With r²SCAN, we obtain for O2 Si1 in Ama2, no. 40 (at 16 gigapascals) a hole effective mass (harmonic mean over directions) of 2.881 m_e.

With r²SCAN+rVV10, we obtain for Br1 O1 Y1 in P4/nmm, no. 129 (using the SbOBr cell parameters) a calculated minimum vertical band gap of 4.954 eV.

With r²SCAN, we obtain for ordered ZnS0.4Se0.2Te0.4 in Cm, no. 8 a m_e* of 0.15 m_e.

With GGA-PBEsol, we obtain for Cs3 Er1 O8 V2 in P-3m1, no. 164 a volume per atom of 18.6 Å³/atom.

Calculations on As1 S2 in C2/m, no. 12 (+2% strain applied along the [010] axis) with rev-vdW-DF2 yield a hole effective mass (harmonic mean over directions) of 0.439 m_e, a strain-induced change in total energy of 1.990 meV/atom and an axial stress under uniaxial loading (tensile positive) of 1.404 GPa.

Calculations on Bi1 In2 La1 O6 in Pmn21, no. 31 (-0.5% biaxial strain parallel to (010)) with GGA-PBEsol yield a cell length a of 8.124 angstrom, a lattice constant b of 6.034 angstrom, a unit-cell edge length c of 5.602 angstrom, a mass per unit volume of 8.146 g/cc, a mean nearest-neighbour distance of 2.183 angstrom and a shortest O–X distance (X in the first shell) of 2.133 angstrom.

Calculations on Se in Pm-3m, no. 221 (at 1.5 gigapascals) with PET-OMat-S (machine-learned potential) yield a G_H of 3.13 GPa, a Hill-averaged Young's modulus of 9.24 GPa, an elastic stiffness constant C11 of 65.48 GPa, an elastic stiffness constant C12 of 60.31 GPa, an elastic stiffness constant C44 of 3.56 GPa and a ν_VRH of 0.475. As measured, Se (P3121) at ambient pressure has a shear modulus of 9 GPa. As measured, Se (amorphous) at ambient pressure has a Young's modulus of 10 GPa and a Poisson's ratio of 0.323.

With MS-PBEl, we obtain for Al7 As2 P5 in I-4m2, no. 119 (remark: doubtful: it includes the strain energy of another functional's geometry) an enthalpy of formation of -0.66 eV atom⁻¹.

Calculations on bcc Ta with LDA+SOC yield a calculated bandgap of 0.00 eV. Measurements on it find a band gap of 0 eV (a metal, no gap).

Calculations on In1 S2 in P-3m1, no. 164 with MACE-MPA-0 (machine-learned potential) yield a volume per atom of 22.1 Å³/atom.

Calculations on In2Al5As4P3 in R3m with r²SCAN yield a hole effective mass (harmonic mean over directions) of 0.309 m_e.

Calculations on Li2PbSnS2Se2 in P2 (+0.75% biaxial strain in the (001) plane) with HSE yield a volume per atom of 24.2 Å³/atom.

Calculations on ordered Cs2PdTe1.5Se0.5 in C2/m, no. 12 (ordered, space group Cm, 0% unlike pairs) with r²SCAN yield a volume per atom of 37.0 Å³/atom.

Calculations on Cu1 Ir4 Pd3 in Fmm2, no. 42 (using the Ir4CuNi3 cell parameters) with r²SCAN yield a mean nearest-neighbour distance of 2.582 angstrom and an average of the 12 shortest interatomic distances from the Pd site of 2.623 angstrom.

Calculations on In1 Ni2 Np2 in P4/mbm, no. 127 (+1.2% strain applied along the [110] axis) with HSE (remark: not the ground state) yield a density of electronic states g(E) within roughly 0.2 eV on either side of the Fermi level of 0.585 states/eV per atom, a near-E_F spin polarization of 32.70 % and a max. atomic spin moment m_s of 3.558 Bohr magnetons.

Calculations on WO3 in P4/nmm (+4.5% shear strain between [100] and [001]) with GLLB-SC (remark: doubtful) yield a hole effective mass (harmonic mean over directions) of 1.567 m_e.

Calculations on GaPd6Te in P4/mmm with PET-OMat-S (machine-learned potential) yield an elastic stiffness constant C44 of 31.44 GPa, a ν_VRH of 0.400, a polycrystalline longitudinal sound velocity of 3.917 km s⁻¹, a polycrystalline transverse sound velocity of 1.596 km s⁻¹ and a θ_D from elastic constants of 213.3 K.

With r²SCAN, we obtain for N1 Si1 Y3 in Cmcm, no. 63 (+1% biaxial strain parallel to (001)) a cell length a of 3.754 angstrom, a lattice constant b of 12.31 angstrom, a unit-cell edge length c of 9.215 angstrom, a mass per unit volume of 4.816 g/cc, a mean nearest-neighbour distance of 2.554 angstrom and a shortest Y–X distance (X in the first shell) of 2.417 angstrom.

With HSE, we obtain for Pb3 Sn1 Te4 in C2/m, no. 12 (+1% biaxial strain parallel to (001)) a calculated minimum vertical band gap of 0.935 eV.

With PBEsol0, we obtain for beta-MgMoO4 in C2/m, no. 12 (-2.25% biaxial strain parallel to (001)) a calculated bandgap of 5.98 eV. When unstrained MgMoO4 (C2/m) is measured, the band gap is 4.97 eV (single crystal, optical absorption edge).

Calculations on L12 TiIr3 in Pm-3m, no. 221 with GGA-PBEsol yield a density of electronic states g(E) within roughly 0.2 eV on either side of the Fermi level of 0.683 states/eV per atom and a mean magnitude of the group velocity on the Fermi surface of 4.879 10⁵ m/s.

Calculations on KP3O8 in C2/m with r²SCAN yield a mass per unit volume of 2.952 g/cc, a mean nearest-neighbour distance of 1.636 angstrom, a cell length a of 7.619 angstrom, a lattice constant b of 4.843 angstrom, a unit-cell edge length c of 7.957 angstrom and an interaxial angle β in the conventional cell of 94.83 °.

With rigid-ion Morse (force field), we obtain for MgCo2O3 in C2/m a volume per atom of 9.5 Å³/atom.

With GGA-PBEsol, we obtain for Ga4AlAs2Sb3 in Imm2 (+1% biaxial strain in the (100) plane) a calculated bandgap of 0.00 eV.